DFT results

Task: estimate the PBEsol+SOC result for the (100) face of FePd$_6$Zn$_5$ [C2/m] (6.5 Å slab).
Answer: computed energy gap 0.00 eV

Task: estimate the r2SCAN+rVV10 result for TiAuAl$_2$ [P4/mmm].
Answer: DOS within ~0.4 eV of E$_F$ 0.450 states/eV per atom

Experiment gives Ba4Ru3O10 (Cmce) an ordered moment of 1 μB (for Ru, neutron powder diffraction).
Task: estimate the r2SCAN result for Ba4Ru3O10 [Cmce].
Answer: DOS within ~0.4 eV of E$_F$ 0.324 states/eV per atom, spin polarisation near the Fermi level -54.55 % and largest on-site spin moment 1.070 μB

Q: What does r2SCAN give for the (11-20) face of BaZnSi [P6$_3$/mmc] (8.6 Å slab)?
A: The surface energy per unit area is 0.78 J m-2.

Task: estimate the HSE06+D3 result for a sheet of CaHI [P4/nmm] (2 layers).
Answer: cleavage energy 0.17 J m-2

Task: estimate the HSE06 result for a substitutional Cr impurity at the Nb site (Cr$_{Nb}$) in Nb$_3$Al$_2$C [P4$_1$32] (1 out of 24) (remark: doubtful: it includes the strain energy of another functional's geometry).
Answer: substitutional energy 1.66 eV

Task: estimate the PBEsol result for Ti$_3$Nb$_2$ [I4/mmm].
Answer: formation energy per atom 0.07 eV atom⁻¹

Q: What does PBEsol give for a substitutional Ge impurity at the C site (Ge$_{C}$) in RbCuC$_2$ [P4$_2$/mmc] (1 out of 16)?
A: The computed largest eigenvalue gap in the neighborhood of the Fermi level is 1.129 eV and the computed occupied-unoccupied gap is 1.129 eV.

Task: estimate the PET-OMAD-S (machine-learned potential) result for Sc12Ga2AlZn [Imm2].
Answer: formation energy per atom -0.28 eV atom⁻¹

Q: What does PBEsol give for CdIn$_2$SnAs$_4$ [I-42m]?
A: The C44 is 33.93 GPa, the Hill-averaged Poisson ratio is 0.302, the speed of sound (longitudinal, polycrystalline) is 3.978 km/s, the transverse sound velocity v$_t$ of the polycrystalline aggregate is 2.118 km/s and the Debye temperature from elastic constants is 231.6 K.

Task: estimate the MEAM (force field) result for the (001) face of Pt$_2$Cu [I4/mmm] (11.2 Å slab).
Answer: surface energy per unit area 2.08 J m-2

Q: What does rVV10 give for a two-dimensional (2D) nanosheet of W$_2$S$_3$Te [C2/m] (1-layer-thick film) (remark: doubtful)?
A: The reciprocal of the direction-averaged inverse hole effective mass is 3.397 mₑ.

Task: estimate the r2SCAN+D3(BJ)+SOC result for Ru$_9$Ir$_5$ [P3m1].
Answer: DOS within ~0.4 eV of E$_F$ 0.844 states/eV per atom

Task: estimate the HSE12s result for Pd$_4$Ni$_2$Si$_7$Ge [Cm] (remark: doubtful: it includes the strain energy of another functional's geometry).
Answer: mixing energy relative to Pd$_2$NiGe$_4$ and Pd$_2$NiSi$_4$ in the R-3m structure -0.219 meV/atom

Task: estimate the PBEsol result for Ag4Pd2InSb [Immm].
Answer: DOS within ~0.4 eV of E$_F$ 0.369 states/eV per atom and maximum zone-centre phonon frequency ω$_{max}$ of the modelled cell 159.6 cm^-1

Q: What does r2SCAN give for Ti$_3$Al$_7$ [C2/m]?
A: The minimum interatomic distance is 2.714 Å.

Task: estimate the HISS result for the (001) face of YFeF$_6$ [Fm-3m] (8.2 Å slab).
Answer: largest on-site spin moment 4.175 μB

In experiments on GeO2 (phase not stated), the formation enthalpy is -535 kJ/mol.
Q: What does PBEsol+D3 give for GeO$_2$ [Pnma] (remark: doubtful: it includes the strain energy of another functional's geometry)?
A: The formation energy per atom is -1.54 eV atom⁻¹.

Q: What does r2SCAN give for a substitutional Sc impurity at the Hf site (Sc$_{Hf}$) in HfPtSi [Pnma] (1 out of 8)?
A: The substitutional energy is -0.21 eV.

Q: What does PBEsol give for the (100) face of MgHg$_4$Se$_5$ [I-4m2] (8.7 Å slab)?
A: The surface energy per unit area is 0.23 J m-2.

Task: estimate the WC result for a neutral Hf self-interstitial (Hf$_{i}$) in Hf$_3$Pd$_4$Bi$_2$Sb$_2$ [Fmm2] (vs. pure elements, 33 atoms/cell) (remark: doubtful: it includes the strain energy of another functional's geometry).
Answer: E$_{form}$ 0.38 eV

Task: estimate the r2SCAN result for neutral Ga on the Sb site (Ga$_{Sb}$) in Au$_7$GaSn$_2$Sb$_2$ [I4/mmm] (vs. pure elements, 24 atoms/cell).
Answer: E$_{form}$ -0.10 eV

Q: What does r2SCAN give for a substitutional Mn impurity at the Ta site (Mn$_{Ta}$) in D022 TaAl$_3$ (11.1% Mn doping)?
A: The DOS within ~0.4 eV of E$_F$ is 0.185 states/eV per atom, the spin polarisation near the Fermi level is -0.77 %, the net spin magnetic moment per cell is 2.481 μB and the largest on-site spin moment is 3.006 μB.

Q: What does r2SCAN give for a neutral Ta vacancy (V$_{Ta}$) in Cs$_2$TaBr$_6$ [Fm-3m] (supercell of 36 atoms)?
A: The DOS within ~0.4 eV of E$_F$ is 0.569 states/eV per atom.

Task: estimate the PBEsol+SOC result for Pd substituting for Fe in LiLa2FeO6 [R-3] (1 in 4) (remark: not the ground state; doubtful: the moment doesn't fit the electron count, so bands are partly filled on this k-mesh).
Answer: net spin magnetic moment per cell 9.79 μB, largest on-site spin moment 2.276 μB and max. abs. orbital moment on a single atom 0.012 μB

Q: What does PBEsol give for K₂TlInAu₄I₈ [#16]?
A: The volume is 36.3 A^3/atom.

Q: What does r2SCAN give for the (010) surface of ScNiP [Pnma] (7.4 Å film)?
A: The average nearest-neighbor distance ⟨d$_{NN}$⟩ is 2.366 Å, the distance between the top and bottom atomic planes of the slab is 5.713 Å and the minimum interatomic distance is 2.198 Å.

Task: estimate the r2SCAN result for a neutral Ca-on-Fe antisite in Ba3CaFe2O9 [P-3m1] (30-atom cell) (remark: doubtful: the moment doesn't fit the electron count, so bands are partly filled on this k-mesh).
Answer: net spin magnetic moment per cell 2.248 μB and largest on-site spin moment 2.372 μB

Q: What does r2SCAN give for a substitutional Cd impurity at the Al site (Cd$_{Al}$) (site 2 of 4) in ScHf$_3$Al$_8$ [Cm] (1 out of 24)?
A: The a-axis lattice constant is 9.158 Å, the cell parameter along the b axis is 5.287 Å, the c-axis lattice parameter is 9.155 Å, the average of the 6 shortest interatomic distances from the doping site is 2.657 Å and the relative change in mean atomic volume is 0.780 %.

Task: estimate the HSE06 result for Ti substituting for Ga (site 1 of 2) in SrGa4O7 [C2/c] (1 in 8).
Answer: computed largest eigenvalue gap in the neighborhood of the Fermi level 3.304 eV, computed occupied-unoccupied gap 1.443 eV, net spin magnetic moment per cell 1 μB and largest on-site spin moment 0.694 μB

Task: estimate the r2SCAN+SOC result for the (110) surface of Zr5Se4 [I4/m] (21.9 Å film) (remark: doubtful: it includes the strain energy of another functional's geometry).
Answer: surface energy per unit area 0.56 J m-2

Q: What does r2SCAN0 give for W substituting for Si in tetragonal SiS2 [I-42d] (1 in 8)?
A: The computed occupied-unoccupied gap is 2.095 eV.